Simulation summary

LaRhNiSi2 in I-4m2, (100) surface, 6.1 Å film / PBEsol+DMFT / largest lasting magnetic moment of any d shell in the paramagnetic regime 0.070 Bohr magnetons / largest instantaneous d-shell magnetic moment 1.160 Bohr magnetons / quasiparticle mass enhancement 1.075
Heusler NbCo$_{2}$Al in Fm$\bar{3}$m, cubic, neutral $\mathrm{V_{Al}}$, 32-atom cell / r2SCAN / electronic DOS in a window of about ±0.4 eV centered on the Fermi energy 0.379 states/eV per atom / total spin magnetic moment of the cell 13.04 Bohr magnetons / maximum atom-resolved spin moment 1.118 Bohr magnetons
Rb4K2AsBi in P3m1 / r2SCAN+rVV10 (remark: doubtful: it includes the strain energy of another functional's geometry) / E$_{f}$ -0.4 eV per atom
Cd$_{2}$Zn$_{4}$S$_{2}$Te$_{3}$Se in C2, monoclinic / optPBE-vdW (remark: doubtful: it includes the strain energy of another functional's geometry) / E$_{f}$ -0.4 eV per atom
CoPtNi$_{2}$Ge$_{2}$ in P4mm, tetragonal / r2SCAN / V/N 13 Å^3/atom
Zr$_{2}$PdNi$_{3}$Al$_{2}$ in P3m1, trigonal / LDA / electronic DOS in a window of about ±0.4 eV centered on the Fermi energy 0.629 states/eV per atom
WTe$_{2}$, two-dimensional (2D) nanosheet / LDA / CBM depth below vacuum 3.9 eV
Ag$_{3}$Al in C2/c, monoclinic, $\mathrm{Pd_{Ag}}$ (next to 8 Ag and 4 Al), 1 in 24 / HSE06 (remark: doubtful: it includes the strain energy of another functional's geometry) / ΔE$_{sub}$ -1.2 eV
Mg2ZrTiN4 in P2/m, Si substituting for N (next to 3 Mg, 1 Ti and 2 Zr), 1 in 16 / BEEF-vdW / ΔE$_{sub}$ 6.4 eV
Y$_{5}$Au$_{4}$Al (110) surface in P4/mmm, tetragonal, 10.1 Å film / GAM (remark: doubtful) / electronic DOS in a window of about ±0.2 eV centered on the Fermi energy 1.008 states/eV per atom
BiSb$_{3}$S$_{2}$Te$_{4}$ in Pm, monoclinic, two-dimensional (2D) nanosheet, 2 layers / rev-vdW-DF2 (remark: doubtful) / CBM depth below vacuum 4.6 eV
zinc-blende BP, Cu substituting for B, 1 in 27 / r2SCAN-L / calculated largest energy gap near the Fermi level 0.743 eV / calculated occupied-unoccupied gap 0.000 eV; vs measured: undoped BP (adamantine, F-43m): band gap = 2.0 eV (300 K)
ordered Sc$_{0.25}$Al$_{0.75}$N in P3m1, trigonal, $\mathrm{Si_{Al}}$ (site 4 of 6), 1 in 18 / SevenNet-0 (machine-learned potential) / ΔE$_{sub}$ 0.2 eV
Hf6CoPd2 in Amm2, (010) surface, 6.9 Å film / r2SCAN / surface formation energy 1.6 J m-2
TaNi$_{2}$Al$_{3}$ in P4/mmm, tetragonal / LDA / electronic DOS in a window of about ±0.2 eV centered on the Fermi energy 0.384 states/eV per atom
Pb$_{2}$Si in Fm$\bar{3}$m, cubic / WC / calculated energy gap 0.0 eV
Pd$_{2}$CuAl$_{3}$ in P$\bar{3}$m1, trigonal / PBEsol / electronic DOS in a window of about ±0.4 eV centered on the Fermi energy 0.236 states/eV per atom
BaPdO3 in C2/m, (100) surface, 9.7 Å film / HSE06 / VBM depth below vacuum 4.9 eV
In$_{3}$S$_{4}$ in Cmmm, orthorhombic / r2SCAN / V/N 23 Å^3/atom; vs measured: In3S4 (Fd-3m): volume = 22.02 Å³/atom (diffraction)
TiNbPt$_{6}$ in P4/mmm, tetragonal / mBEEF / electronic DOS in a window of about ±0.4 eV centered on the Fermi energy 0.925 states/eV per atom
Cd$_{4}$Zn$_{4}$S$_{5}$Te$_{3}$ in P3m1, trigonal, neutral $\mathrm{V_{Te}}$ (next to 4 Zn), 48-atom cell / r2SCAN / total spin magnetic moment of the cell 0.000 Bohr magnetons / maximum atom-resolved spin moment 0.000 Bohr magnetons
RbPO$_{3}$ in P2$_{1}$/c, monoclinic / r2SCAN+D3(BJ)-ATM / E$_{f}$ -2.5 eV per atom; vs measured: formation enthalpy = -1237 kJ/mol (298.15 K, National Bureau of Standards evaluation of decomposition pressures)
Sr$_{4}$Sn$_{2}$Bi$_{5}$ in P$\bar{1}$, triclinic / r2SCAN+SOC / electronic DOS in a window of about ±0.4 eV centered on the Fermi energy 0.426 states/eV per atom
CuAuO2 in P63/mmc / MACE-MPA-0 (machine-learned potential) / V/N 12 Å^3/atom
TiMoC in R3m, rhombohedral, $\mathrm{Nb_{Mo}}$ (site 2 of 2), 1 in 8 / HSE06 / ΔE$_{sub}$ -0.4 eV
WMo$_{2}$S$_{4}$Te$_{2}$ in Cm, monoclinic, two-dimensional (2D) nanosheet, 2 layers / rVV10 / calculated lowest direct bandgap 1.176 eV
YGe in I41/amd, (001) surface, 16.0 Å film / HSE06 / electron work function 2.6 eV
Hf3SSe3Te2 in P3m1, Cl substituting for S, 1 in 4 / TM (remark: doubtful: it includes the strain energy of another functional's geometry) / ΔE$_{sub}$ 0.2 eV
YCu$_{2}$BiO$_{2}$Se$_{2}$ in P4mm, tetragonal, $\mathrm{Ti_{Y}}$, 1 in 4 / HSE06 / calculated largest energy gap near the Fermi level 1.302 eV / calculated occupied-unoccupied gap 1.302 eV / total spin magnetic moment of the cell 1 Bohr magnetons / maximum atom-resolved spin moment 0.839 Bohr magnetons
TiSiO$_{4}$ (001) surface in P2$_{1}$/c, monoclinic, 9.5 Å film / PBEsol / CBM depth below vacuum 4.4 eV
Hf$_{2}$ZrTi$_{3}$N$_{6}$ in Cm, monoclinic / r2SCAN+rVV10 / electronic DOS in a window of about ±0.4 eV centered on the Fermi energy 0.371 states/eV per atom
Hf$_{5}$CN$_{4}$ in I4/mmm, tetragonal / PBEsol / elastic stiffness coefficient c$_{33}$ 597.7 GPa / elastic stiffness coefficient c$_{44}$ 143.1 GPa / Poisson's ratio (Hill) 0.234 / aggregate compressional wave velocity V$_{P}$ 6.119 km s⁻¹ / aggregate shear-wave velocity V$_{S}$ 3.604 km s⁻¹ / Debye characteristic temperature from elastic data 525.7 K